Computed values

Calculations on orthorhombic Sc<sub>2</sub>ZrN<sub>2</sub> (space group Immm) with r²SCAN yield a volume of 14.2 Å³/atom.
Calculations on Zn4S3Se (space group P-4m2) (at 8 GPa) with PBEsol yield a volume of 18.3 Å³/atom.
With BLYP, we obtain for cubic TaRhNi<sub>4</sub> (space group F-43m) (-1.5% biaxial strain in the (001) plane) a volume of 12.6 Å³/atom.
With r²SCAN, we obtain for Zr3As (space group Pm-3n) a volume of 20.3 Å³/atom.
With rev-vdW-DF2, we obtain for tetragonal Hf<sub>3</sub>Se<sub>2</sub> (space group I4/mmm) a volume of 21.1 Å³/atom.
Calculations on LaPbSbO6 (space group P312) (at 5 GPa) with r²SCAN yield a volume of 14.4 Å³/atom.
With HSE06, we obtain for Lu3C (space group Immm) a volume of 23.4 Å³/atom.
Calculations on tetragonal Rb<sub>2</sub>Li<sub>2</sub>SeTe (space group P4mm) with r²SCAN yield a volume of 29.5 Å³/atom.
With PBEsol, we obtain for tetragonal Ba<sub>2</sub>Ca<sub>4</sub>P<sub>2</sub>SbAs (space group I4mm) a volume of 36.1 Å³/atom.
Calculations on tetragonal FeCo<sub>2</sub>Ga<sub>4</sub> (space group I4/mmm) with PBEsol yield a volume of 12.8 Å³/atom.
With PET-MAD-S 1.6+D3(BJ) (machine-learned potential), we obtain for MgCdHgTe3 (space group Cm) a volume of 34.1 Å³/atom.
Calculations on orthorhombic CaAg<sub>4</sub>P<sub>2</sub> (space group Cmmm) (+0.8% biaxial strain in the (001) plane) with PBEsol yield a volume of 17.8 Å³/atom.
Calculations on tetragonal Cu<sub>2</sub>InGaTe<sub>4</sub> (space group I-4) (at 8 GPa) with HSE06 yield a volume of 25.9 Å³/atom.
With PBEsol, we obtain for stannite-type copper cadmium tin selenide (+4.5% uniaxial strain along [001]) a volume of 24.2 Å³/atom. Experimentally, unstrained Cu2CdSnSe4 (I-42m) has a volume of 24.26 Å³/atom (diffraction).
Calculations on trigonal Ta<sub>4</sub>W<sub>2</sub>Mo<sub>3</sub> (space group P-3m1) with MS0 yield a volume of 16.3 Å³/atom.
With HISS+SOC, we obtain for RbCuC2 (space group P4/mmm) a volume of 25.2 Å³/atom. As measured, RbCuC2 (P4/mmm) has a volume of 24.47 Å³/atom (diffraction).
Calculations on orthorhombic Zr<sub>6</sub>Cr<sub>3</sub>IrPt<sub>2</sub> (space group Cmmm) with PET-OMat-S (machine-learned potential) yield a volume of 17.7 Å³/atom.
Calculations on trigonal MgBe<sub>7</sub>S<sub>5</sub>Se<sub>3</sub> (space group P3m1) with r²SCAN+SOC yield a volume of 16.4 Å³/atom.
Calculations on orthorhombic In<sub>3</sub>Al<sub>2</sub>P<sub>3</sub>As<sub>2</sub> (space group Imm2) with r²SCAN yield a volume of 24.5 Å³/atom.
Calculations on tetragonal Mg<sub>2</sub>ZnCdS<sub>4</sub> (space group I-4) with r²SCAN yield a volume of 22.5 Å³/atom.
With r²SCAN+D3(BJ), we obtain for trigonal TiPtS<sub>3</sub>Se (space group P3m1) a volume of 19.9 Å³/atom.
Calculations on tetragonal B<sub>2</sub>NP (space group I-42d) (+1% uniaxial strain along [100]) with r²SCAN yield a volume of 8.7 Å³/atom.
Calculations on AgTaSe3 (space group Cmcm) with PBEsol yield a volume of 20.5 Å³/atom.
With PBEsol, we obtain for AgInGe2O6 (space group R3) a volume of 10.6 Å³/atom.